Computed values

At the HSE06 hybrid DFT level, AlAs4B3 (R3m, No. 160) shows a computed smallest direct gap of 1.627 eV.

At the vdW-DF-cx level, the (11-20) surface of Cd2HgSSe2 (P3m1, No. 156) (8.5 Å slab) shows a computed smallest direct gap of 1.086 eV.

According to rev-vdW-DF2, a nanosheet of ordered Sn0.5Ge0.5SSe (P21/m, No. 11) (number of layers: 4) has a computed smallest direct gap of 0.407 eV.

According to HSE06 hybrid DFT, the (0 1 0) surface of Br3CsPd (C2/m, No. 12) (10.7 Å slab) has a computed smallest direct gap of 2.899 eV.

According to HSEsol, BaCuAs (P213) has a computed smallest direct gap of 1.723 eV.

According to HSE06 hybrid DFT, the (11-20) surface of CuSbYb (P63mc, No. 186) (4.5 Å slab) (remark: 4f levels left out) has a computed smallest direct gap of 1.253 eV.

According to HSE06 hybrid DFT, the (1 0 0) surface of ordered Ga0.2Al0.8N (I-4, No. 82) (10.4 Å slab) has a computed smallest direct gap of 1.989 eV.

According to r2SCAN meta-GGA, ordered PtS0.5SeTe0.5 (P21, No. 4) has a computed smallest direct gap of 1.354 eV.

At the r2SCAN meta-GGA level, the (1 0 0) surface of ordered Mg0.4Cd0.2Zn0.4Se (I-4m2, No. 119) (8.2 Å slab) shows a computed smallest direct gap of 2.359 eV.

At the HSEsol level, a sheet of MoSeTe (Pnnm) (1 layer) shows a computed smallest direct gap of 1.827 eV.

In the lab, Cu2I4Zn (I-42m) shows a band gap of 3.1 eV (film, optical absorption). According to sX-LDA, the (1 0 1) surface of Cu2I4Zn (I-42m, No. 121) (21.3 Å slab) has a computed smallest direct gap of 3.303 eV.

At the HISS level, the (110) surface of MgCdSSe (P4/mmm) (10.9 Å film) shows a computed smallest direct gap of 2.211 eV.

At the DFT-LDA level, the (11-20) surface of ordered In1.5Al0.5O3 (P-6m2, No. 187) (6.8 Å slab) shows a computed smallest direct gap of 1.041 eV.

According to rVV10, a nanosheet of Hf3S4Se2 (P31m, No. 157) (number of layers: 4) has a computed smallest direct gap of 1.469 eV.

According to DFT (PBEsol), the (11-20) surface of Cs4HgP2 (R-3m, No. 166) (6.1 Å slab) has a computed smallest direct gap of 0.555 eV.

At the HSE06 hybrid DFT level, the (1 0 0) surface of Cl2H3Rb5 (C2/m, No. 12) (12.5 Å slab) shows a computed smallest direct gap of 3.273 eV.

At the HSE06 hybrid DFT level, NbFe2In (Fm-3m) (remark: doubtful: a missing or small moment may come from starting with too little spin, or none) shows a computed smallest direct gap of 1.704 eV.

Measurements on AlP (phase not stated) find a smallest direct gap of 3.62 eV (77 K). At the DFT (PBEsol) level, AlP (P42/mnm, No. 136) shows a computed smallest direct gap of 1.734 eV.

According to DFT (PBEsol), the (11-20) surface of ordered In0.5Al0.5P0.75As0.25 (P3m1, No. 156) (4.0 Å slab) has a computed smallest direct gap of 2.082 eV.

At the r2SCAN meta-GGA level, the (11-20) surface of LaYGeSe (R3m) (4.2 Å film) shows a computed smallest direct gap of 0.845 eV.

At the r2SCAN+D3(BJ) level, HfS2 (R-3m, No. 166) shows a computed smallest direct gap of 2.326 eV.

According to r2SCAN meta-GGA, the (11-20) surface of O3SiZn (R3m, No. 160) (11.0 Å slab) has a computed smallest direct gap of 3.522 eV.

At the HSE06+D3 level, a nanosheet of S8Sn3Ti (P2/m, No. 10) (number of layers: 2) shows a computed smallest direct gap of 1.846 eV.

At the HSE06 hybrid DFT level, Pb3Sn2SeTe4 (I4/mmm) shows a computed smallest direct gap of 0.333 eV.

At the r2SCAN+SOC level, the (1 0 0) surface of Ag2BaS2Se2Sn (C2, No. 5) (4.1 Å slab) shows a computed smallest direct gap of 2.225 eV.

According to HSE06+D3(BJ), a nanosheet of Pt3S2Se3Te (Cm, No. 8) (thickness 1 layer) has a computed smallest direct gap of 1.921 eV.

According to r2SCAN meta-GGA, a nanosheet of STeW (Pm, No. 6) (number of layers: 2) has a computed smallest direct gap of 1.333 eV.

At the DFT (PBEsol) level, the (1 0 0) surface of ordered BeHg0.5Zn1.5S3 (C2, No. 5) (16.7 Å slab) shows a computed smallest direct gap of 2.111 eV.

At the rMS-RPBEl level, the (0 1 0) surface of ordered In0.8Al0.2P0.4As0.6 (Cm, No. 8) (8.4 Å slab) shows a computed smallest direct gap of 1.428 eV.

According to r2SCAN+D3(BJ), the (1 0 0) surface of Ga2GeMgO6 (C2/c, No. 15) (8.3 Å slab) has a computed smallest direct gap of 3.273 eV.

At the DFT-LDA level, Al5P2Sb3 (Imm2) shows a computed smallest direct gap of 0.419 eV.

According to r2SCAN meta-GGA, the (1 1 0) surface of Ag2GeIn2O6 (C2/m, No. 12) (9.4 Å slab) has a computed smallest direct gap of 1.112 eV.